Calculated properties

[MACE-MPA-0 (machine-learned potential)] alpha-SrSiO3 in C2/c, -1% biaxial strain in the (010) plane: mean atomic volume = 15.3 Å³/atom [experiment: unstrained SrSiO3 (C2/c): volume 14.87 Å³/atom (293 K, diffraction)]
[r²SCAN] V2TaC2 in Immm: mean atomic volume = 11.4 Å³/atom
[r2SCAN+D3(BJ)] YHBrI in P-3m1: elastic stiffness coefficient c13 = 6.51 GPa, elastic stiffness coefficient c33 = 29.86 GPa, elastic stiffness coefficient c44 = 6.30 GPa, Poisson's ratio (Voigt–Reuss–Hill average) = 0.247
[r²SCAN] MnPd3PtNi3 in P-4m2, on the lattice of MnFe3PtNi3 (remark: doubtful): net spin moment = 0.86 μB/atom
[SevenNet-l3i5 (machine-learned potential)] NbTiO4 in I-4m2: mean atomic volume = 12.7 Å³/atom
[GGA-PBEsol] AgCuAl2Se4 in Pmm2 (remark: doubtful: it relaxed to a cell whose proportions differ from the given one's by over 8%): mean atomic volume = 22.6 Å³/atom
[GGA-PBEsol] monoclinic HfO2 in P21/c: static dielectric constant = 17.5 [experiment: static permittivity 17 (monoclinic)]
[LDA] NbTlBa2O6 in R-3, -0.8% uniaxial strain along [0001] (remark: doubtful): hole effective mass m_h* harmonically averaged over directions = 0.703 mₑ
[LDA] ReRb2CsO4 in I-4: enthalpy of formation = -1.90 eV per atom
[r²SCAN] InAl3Ru2Ag in Amm2, +3.6% biaxial strain in the (001) plane: mean atomic volume = 16.0 Å³/atom
[r²SCAN] Bi2NiTi6 in P-62m: lowest optical phonon frequency at Γ (imaginary shown as negative) = 81.75 1/cm
[GW (G₀W₀@r2SCAN)] C6HBr2N3O6 in C2, at 1.5 GPa: calculated direct gap E_g,dir = 4.901 eV
[GGA-PBEsol] Cd2Ag3PO6 in C2/m: m_e* = 0.33 mₑ
[HSE] FeSi-type ZrSb: Poisson's ratio (Voigt–Reuss–Hill average) = 0.256, polycrystalline longitudinal elastic wave velocity v_l = 5.109 km s⁻¹, transverse elastic wave velocity in the polycrystal = 2.928 km s⁻¹, Θ_D (elastic) = 343.3 K
[GW (G₀W₀@HSE06)] CuAu-ordered GaCuS2: calculated electronic band gap = 1.75 eV [experiment: GaCuS2 (I-42d): band gap 2.4 eV]
[r²SCAN] K5CsP2 in P3m1: enthalpy of formation = -0.33 eV per atom
[r²SCAN] ScLaOS2 in P4/nmm: strong-absorption onset (α = 10 μm⁻¹) = 2.709 eV, reflectance (589 nm) = 23.55 %, n(589 nm) = 2.885, extinction coefficient κ (λ = 589 nm) = 0.034, n(193 nm) = 2.235, extinction coefficient κ (λ = 193 nm) = 1.353
[r²SCAN] Ti in R-3m, +0.8% uniaxial strain along [1-100]: mean atomic volume = 17.4 Å³/atom [experiment: unstrained Ti (P63/mmc): volume 17.66 Å³/atom (diffraction)]
[HSE] SnNiLuLi in F-43m: calculated electronic band gap = 0.52 eV
[EAM (force field)] Ni3Pt2Co2 in C2/m: lowest optical phonon frequency at Γ (imaginary shown as negative) = 83.21 1/cm
[GGA-PBEsol] NaSrSb in P63/mmc, +0.5% uniaxial strain along [1-100]: ΔE vs. the undeformed cell = 0.042 meV/atom, uniaxial stress (tension positive) = 0.095 GPa
[HSE] Ba2SiS4 in Ama2: calculated electronic band gap = 4.13 eV
[SevenNet-0 (machine-learned potential)] V2Au in C2/m: isotropic shear modulus μ (Hill approximation) = 40.07 GPa, Young's modulus (Voigt–Reuss–Hill average) = 112.1 GPa, Poisson's ratio (Voigt–Reuss–Hill average) = 0.399, polycrystalline longitudinal elastic wave velocity v_l = 4.630 km s⁻¹, transverse elastic wave velocity in the polycrystal = 1.898 km s⁻¹, Θ_D (elastic) = 260.1 K
[r2SCAN+rVV10] C18H18Cl2N2O2 in P-1, -2% biaxial strain in the (010) plane: hole effective mass m_h* harmonically averaged over directions = 2.920 mₑ, ΔE vs. the undeformed cell = 0.525 meV/atom, mean in-plane stress σ_∥ (positive = tensile) = -0.495 GPa
[GGA-PBEsol] ZnAg2Br2I2 in P1: enthalpy of formation = -0.59 eV per atom
[LDA] Cd5ZnS2Te4 in P3m1: enthalpy of formation = -0.44 eV per atom
[PET-OMat-S (machine-learned potential)] HgFeLa2O6 in R-3: elastic stiffness coefficient c44 = 8.30 GPa, Poisson's ratio (Voigt–Reuss–Hill average) = 0.429, polycrystalline longitudinal elastic wave velocity v_l = 4.013 km s⁻¹, transverse elastic wave velocity in the polycrystal = 1.410 km s⁻¹, Θ_D (elastic) = 197.7 K
[WC] CoPS in Pca21: mean atomic volume = 12.9 Å³/atom
[rVV10] C10H6N2O4 in P-1, at 4.5 GPa (remark: doubtful: the cell isn't fully relaxed): mean atomic volume = 8.4 Å³/atom [experiment: C10H6N2O4 (P-1) at ambient pressure: volume 10.78 Å³/atom (diffraction)]
[HSE] Ga3Ge2 in R-3m, on the lattice of Ga3Sn2: calculated electronic band gap = 0.00 eV
[r²SCAN] V5Ti in P-3m1: mean atomic volume = 13.9 Å³/atom
[MACE-MPA-0 (machine-learned potential)] Hf2PbBaO6 in Pmm2, +4.5% shear strain between [001] and [010]: ΔE vs. the undeformed cell = 6.987 meV/atom, τ = 3.356 GPa